PET-MAD-S 1.6 (machine-learned potential) predicts that hexagonal Hf2TaNbN4 (P-6m2, No. 187) (40% unlike-species pairs, P-6m2 ordering) has an energy difference ΔE with respect to the P3m1 arrangement having 20% dissimilar-atom pairs of -20.18 meV/atom.
revPBE gives rhombohedral CuGaOSe (R3m, No. 160) a density of electronic states g(E) within roughly 0.2 eV on either side of the Fermi level of 0.390 states/eV per atom and a ⟨vF⟩ of 3.009 10⁵ m/s.
GGA-PBE gives wurtzite GaP (P63mc) a c33 of 172.1 GPa and a c44 of 39.91 GPa.
Experiment gives CuAlO2 (R-3m) a highest zone-centre phonon of 767 cm⁻¹ (delafossite, powder, Raman spectroscopy). SevenNet-0 (machine-learned potential) gives rhombohedral copper aluminum oxide (R-3m, No. 166) (remark: without LO-TO splitting) a highest optical phonon frequency at Γ of 634 cm⁻¹.
MACE-MPA-0 (machine-learned potential) predicts that monoclinic Al8C3Si3 (Cm, No. 8) has a K0 of 101 GPa.
GGA-PBE gives rhombohedral GaAlNP (R3m, No. 160) (under 4 GPa pressure) a ΔV/V0 of -3.642 %.
GGA-PBEsol gives orthorhombic VTaO4 (Cmc21, No. 36) a net magnetic moment μ of 0.00 μB/atom.
PBE+D3(BJ) gives trigonal Zn3SeTe2 (P3m1, No. 156) a mh* (harmonic average over directions) of 0.192 m_e, a GH of 23.82 GPa, a polycrystalline Young's modulus (Hill) of 62.12 GPa, a c11 of 90.38 GPa and a c12 of 36.49 GPa.